Simulation summary

According to DFT (PBEsol), Li4CuNBrCl in Imm2, no. 44 (-0.5% biaxial strain in the (010) plane) has a lowest optical phonon at the zone centre (negative if imaginary) of 88.18 cm⁻¹.
When SrCuF4 (I4/mcm) is measured, the volume is 14.16 Å³/atom (diffraction). At the DFT (PBEsol) level, strontium copper fluoride (SrCuF4) in I4/mcm, no. 140 shows a volume of 14.0 Å³/atom.
In the lab, Mg0.4Cd0.6Te (alloy, F-43m) shows a band gap of 2.35 eV (film, 5 K). At the DD-r2SCANH level, ordered Mg0.4Cd0.6Te in R3m, no. 160 (-3% biaxial strain in the (10-10) plane, other dimensions held) shows a calculated band gap of 2.48 eV.
At the DFT (PBEsol) level, ScV3O6 in R3 shows an energy of formation of -2.60 eV/atom.
According to r2SCAN meta-GGA, BaIrSiO6 in P312 (-2% uniaxial strain along [11-20]) (remark: without LO-TO splitting) has a top optical phonon of 754 cm-1.
At the HSE06 hybrid DFT level, zirconium cadmium carbide (Zr2CdC) in P6_3/mmc, no. 194 shows a density of states within about 0.2 eV of the Fermi level of 0.447 states/eV per atom.
According to r2SCAN meta-GGA, TiSnTaSe6 in P3m1 (remark: doubtful: it includes the strain energy of another functional's geometry) has an energy of formation of -0.84 eV/atom.
At the r2SCAN meta-GGA level, intermetallic Mg3InSc4Ni2 in Amm2, no. 38 shows an energy of formation of -0.32 eV/atom.
According to revPBE0+SOC, ordered In0.75Ga0.25Te0.25Se0.25S0.5 in Cm, no. 8 (remark: doubtful: it includes the strain energy of another functional's geometry) has an energy of mixing from Ga4TeSeS2 and In4TeSeS2 in the Cm structure of 1.312 meV/atom.
According to DFT (PBEsol), Ir2PdAl3 in P4/mmm has a density of states within about 0.2 eV of the Fermi level of 0.187 states/eV per atom, a shear modulus (Hill average) of 103.0 GPa, a Young's modulus (Hill average) of 266.3 GPa, an elastic constant C11 of 394.7 GPa, an elastic constant C12 of 107.7 GPa and an elastic constant C13 of 170.6 GPa.
Experiment gives BaSi2 (P-3m1) a volume of 25.20 Å³/atom (diffraction). At the DFT-LDA level, trigonal BaSi2 in P-3m1 shows a volume of 23.9 Å³/atom.
According to HSE06 hybrid DFT, intermetallic LaTaNbIr2 in I-4m2, no. 119 (remark: without LO-TO splitting) has a top optical phonon of 235 cm-1.
According to DFT (PBEsol), indium tin telluride (In2SnTe5) in P1, no. 1 (remark: without LO-TO splitting) has a top optical phonon of 179 cm-1.
When unstrained Se (P3121) is measured, the thermal conductivity is 2.04 W/(m K) (300 K) and the thermal conductivity is 4.5 W/(m K) (along c, 300 K). At the r2SCAN+D3(BJ) level, t-Se (+3% uniaxial strain along [0001]) shows a lowest optical phonon at the zone centre (negative if imaginary) of 107.4 cm⁻¹, a mean lattice thermal conductivity at 300 K of 2.690 W/(m K), a lattice thermal conductivity along the c axis at 300 K of 5.897 W/(m K) and a mean lattice thermal conductivity at 300 K with a single isotope of each element of 2.747 W/(m K).
According to DFT (PBEsol), Hf2Ti2C in P-3m1 has a lowest optical phonon at the zone centre (negative if imaginary) of 79.12 cm⁻¹.
According to PET-OMat-S (machine-learned potential), lanthanum gallium telluride (La2GaTe) in P4/mmm, no. 123 has a shear modulus (Hill average) of 14.12 GPa, a Young's modulus (Hill average) of 38.51 GPa, an elastic constant C11 of 65.51 GPa, an elastic constant C12 of 63.93 GPa, an elastic constant C13 of 11.95 GPa and an elastic constant C33 of 117.5 GPa.
According to r2SCAN meta-GGA, calcium magnesium phosphide (CaMg5P4) in P-3m1, no. 164 has a density of 2.321 g/cm³, a mean distance to the nearest neighbour of 2.615 Å, a lattice constant a of 4.182 Å, a lattice constant c of 13.48 Å and a mean distance from the P site to its 7 nearest neighbours of 2.722 Å.
According to DFT (PBEsol), Pb3Sn2SeTe4 in R-3m, no. 166 (+0.8% biaxial strain in the (11-20) plane) has a volume of 31.8 Å³/atom.
According to CHGNet 0.3.0 (machine-learned potential), RbO2Cl in Cmcm, no. 63 has a volume of 21.8 Å³/atom.
According to PET-OMAD-S (machine-learned potential), intermetallic Hf2Ta3Pt in R-3m, no. 166 has a lowest optical phonon at the zone centre (negative if imaginary) of 61.67 cm⁻¹.
According to DFT (PBEsol), Pb3CdSTe3 in Amm2, no. 38 has a volume of 31.4 Å³/atom.
According to DD-PBE0, GeTiO4 in Cmmm, no. 65 has a calculated band gap of 2.80 eV.
According to r2SCAN meta-GGA, Y3Mg2Al in P4/mmm has a density of states within about 0.2 eV of the Fermi level of 0.839 states/eV per atom, a Drude plasma energy (mean over directions) of 3.050 eV, a Drude plasma energy (in the basal plane) of 3.136 eV, a Drude plasma energy (along c) of 2.869 eV, a resistivity times mean free path, ρλ (mean over directions) of 18.63 10⁻¹⁶ Ω m² and a resistivity times mean free path, ρλ (in the basal plane) of 16.75 10⁻¹⁶ Ω m².
According to TM, intermetallic NbIrCo in P6_3/mmc, no. 194 (at 8 GPa) has a volume of 13.4 Å³/atom.